crystal	symmetry	case	functional	E_vac − E_F [eV]	experiment
hcp Co	P63/mmc	(0001) surface, no spin	DFT-r2SCAN	5.29	work function = 5.1 eV (hcp, (0001) face, 300 K, photoemission)
(110) PtZnSn surface	F-43m, cubic	-	DFT-r2SCAN	4.53	-
Pd6Si	Cmcm	(101) surface	DFT-r2SCAN	4.79	-
(11-22) Ho₂RuIr₃ surface	P6₃/mmc, hexagonal	-	DFT-r2SCAN	3.96	-
(013) Mn₃Fe surface	Pmmm, orthorhombic	-	DFT-r2SCAN	4.11	-
(111) Ti₂Ni₂₁B₆ surface	Fm-3m, cubic	different surface termination	DFT-r2SCAN	4.93	-
(121) ThNi₃B surface	Imma, orthorhombic	spin polarization neglected	r2SCAN+rVV10	4.01	-
(001) Ta₃Te₂ surface	I4/mmm, tetragonal	-	DFT (LDA)	3.91	-
(11-20) LaMoGe₃ surface	P6₃/mmc, hexagonal	-	DFT-r2SCAN	4.23	-
(111) Nd₅Ir₂ surface	C2/c, monoclinic	-	DFT-r2SCAN	2.66	-
(10-14) Sc₂AsTe surface	R-3m, rhombohedral	-	r2SCAN+rVV10	3.53	-
(11-21) ThRu₃B₂ surface	P6/mmm, hexagonal	-	DFT-r2SCAN	3.76	-
(104) Os₃PtAl₄ surface	P4/mmm, tetragonal	-	DFT-r2SCAN	4.96	-
(10-14) YZnGe surface	P6₃/mmc, hexagonal	-	DFT-r2SCAN	3.95	-
(13-1) VNi₄Ge surface	C2/m, monoclinic	-	DFT-r2SCAN	4.81	-
CaRh2Si	P63/mmc	(10-10) surface	DFT-r2SCAN	3.57	-
(011) CaAu₂Si surface	P2₁/c, monoclinic	-	DFT-r2SCAN	3.86	-
(0001) PrTh surface	R-3m, rhombohedral	-	DFT-r2SCAN	3.39	-
(001) LaCoGe surface	P4/nmm, tetragonal	spin polarization neglected	DFT-r2SCAN	2.14	-
MgCo6Ge6	P6/mmm	(11-22) surface, no spin	DFT-r2SCAN	4.35	-
(30-31) HoMgIn surface	P-62m, hexagonal	-	DFT-r2SCAN	3.79	-
D022 ZrAl3	I4/mmm	(112) surface	DFT-r2SCAN	3.89	ZrAl3 (phase not stated): work function = 3.31 eV (1400 K, approximate)
(110) Ba₃Rh₄Zn₄ surface	I-43m, cubic	-	DFT-r2SCAN	2.42	-
(111) Sc₂IrAg surface	Fm-3m, cubic	-	r2SCAN+rVV10	3.45	-
(10-12) Ti₄AlC₃ surface	P6₃/mmc, hexagonal	-	DFT (LDA)	3.83	-
(112) TlPb₄Se₅ surface	I4/mmm, tetragonal	-	r2SCAN+rVV10	4.59	-
(112) La₃Pt₈Ga₃ surface	C2/m, monoclinic	-	r2SCAN+rVV10	3.97	-
Ti5ZnGa3	P63/mcm	(0001) surface	DFT-r2SCAN	3.59	-
(100) W₆Fe₆C surface	Fd-3m, cubic	-	DFT-r2SCAN	4.23	-
Cr3Ir7	C2/m	(310) surface	DFT-r2SCAN	4.76	-
(0001) LaHf₂N₃ surface	P-3m1, trigonal	-	DFT-r2SCAN	3.11	-
Th2NiP2	P63/mmc	(10-13) surface, no spin	DFT-r2SCAN	3.33	-